Simulation summary

Compound  Symmetry  Case  Functional  Remark  Result  experiment
Fe5Co3  C2/m  +2.4% biaxial strain in the (001) plane, other dimensions held  PBEsol  -  electronic DOS in a window of about ±0.2 eV centered on the Fermi energy 0.689 states/eV per atom; spin polarization around the Fermi energy -48.57 %; largest local magnetic moment (spin contribution) 2.587 Bohr magnetons; average in-plane stress (σ_xx + σ_yy)/2 (tensile > 0) 11.01 GPa  -
rock-salt LuS  Fm-3m  under biaxial strain of -3% in the (110) plane, other dimensions fixed  PBE+D3(BJ)  -  electronic DOS in a window of about ±0.2 eV centered on the Fermi energy 0.368 states/eV per atom; mean Fermi speed 10.02 10⁵ m/s; strain energy E_s 29.48 meV/atom; average in-plane stress (σ_xx + σ_yy)/2 (tensile > 0) -9.219 GPa  -
FePd2Ni3  P4mm  -  r2SCAN  -  magnetization M 0.98 μ_B/atom  -
TiSn3Te8  R-3m  -  r2SCAN  -  cell volume per atom 32.7 Å3/atom  -
Li4In2GaAs  R-3m  +1.6% strain applied along the [11-20] axis  SevenNet-0 (machine-learned potential)  -  strain energy E_s -0.547 meV/atom; stress along the uniaxial loading direction (positive for tension) -0.383 GPa  -
TiMo2B6  R-3m  -  r2SCAN  -  electronic DOS in a window of about ±0.2 eV centered on the Fermi energy 0.408 states/eV per atom  -
ordered Sn0.2Ge0.4Si0.4  Cm  (001) biaxial strain, ε = +0.5%  PBEsol  doubtful: the gap is so narrow that the bands may be inverted  m_h* (harmonic average over directions) 0.087 mₑ  -
PbCdSeTe  R3m  +3% strain applied along the [11-20] axis  PBEsol  -  strain energy E_s 3.795 meV/atom; stress along the uniaxial loading direction (positive for tension) 1.487 GPa  -
VPbS2  P63/mmc  using the TaPbS2 cell parameters  PBEsol  doubtful  electronic DOS in a window of about ±0.2 eV centered on the Fermi energy 0.438 states/eV per atom  -
Mn3Fe3Ni4  P4/mmm  +1.2% strain applied along the [110] axis  PBEsol  doubtful  cell volume per atom 10.6 Å3/atom  -
ordered TaMoS3.5Se0.5  P3m1  -  PBE+D3(BJ)  -  computed band gap 0.00 eV  -
Au2WS4  P-42m  +3% uniaxial strain along [110]  PBE+D3(BJ)  -  avg. transverse strain ε_T -1.095 %  -
Ag2NiSn  F-43m  -1.5% strain applied along the [001] axis  PBE  -  electronic DOS in a window of about ±0.2 eV centered on the Fermi energy 0.456 states/eV per atom; mean Fermi speed 7.392 10⁵ m/s; strain energy E_s 0.375 meV/atom; stress along the uniaxial loading direction (positive for tension) -0.256 GPa  -
MoO2  P42/mnm  using the PbO2 cell parameters  r2SCAN  without LO-TO splitting  top zone-centre optical mode 394 cm-1  MoO2 (monoclinic, P21/c): highest zone-centre phonon = 740 cm⁻¹ (film, Raman spectroscopy)
LiZnAuSn  F-43m  at 1.5 GPa  r2SCAN  -  electronic DOS in a window of about ±0.2 eV centered on the Fermi energy 0.210 states/eV per atom; mean Fermi speed 11.31 10⁵ m/s  -
Ba4Ti3O10  Cmce  -1.5% uniaxial strain along [010]  PBEsol  -  computed band gap 1.86 eV  -
ordered Sb2Se1.5Te1.5  P-1  (001) biaxial strain, ε = +1%  r²SCAN+D3(BJ)  -  distance from Se to its farthest first-shell neighbor 3.147 angstrom; ε_⊥ (normal to the (001) plane) -1.025 %  -
ordered Cd0.25Zn0.75O  P3m1  -  PBE  -  computed band gap 0.22 eV  Cd0.25Zn0.75O (alloy, P63mc): band gap = 2.46 eV (film, near-band-edge luminescence)
Hf4InAlC2  P-6m2  -  PET-OMat-S (machine-learned potential)  -  wavenumber of the lowest-lying optical phonon at the Brillouin zone centre (negative if imaginary) 45.98 cm-1  -
M'-LuTaO4  P2/c  (001) biaxial strain, ε = +2%  PBEsol  -  distance from Lu to its farthest first-shell neighbor 2.650 angstrom; ε_⊥ (normal to the (001) plane) -1.192 %  -
Na3CuO3  P42/mnm  -  SevenNet-l3i5 (machine-learned potential)  -  enthalpy of formation -1.15 eV per atom  -
ordered EuS0.5Te0.5  P4/mmm  -  PBE  -  mass density 6.390 g/cm^3; mean distance to the closest neighbouring atom 3.109 angstrom; a 4.397 angstrom; unit-cell parameter c 6.231 angstrom; mean bond length between the Eu site and its 6 nearest neighbours 3.111 angstrom  -
Ge2ZrTiO6  R3m  -  MACE-MPA-0 (machine-learned potential)  without LO-TO splitting  top zone-centre optical mode 713 cm-1  -
ordered Cd0.25Zn0.75S  P3m1  under +4.5% shear between [0001] and [11-20]  MACE-MPA-0 (machine-learned potential)  -  strain energy E_s 2.866 meV/atom; shear stress 0.942 GPa  -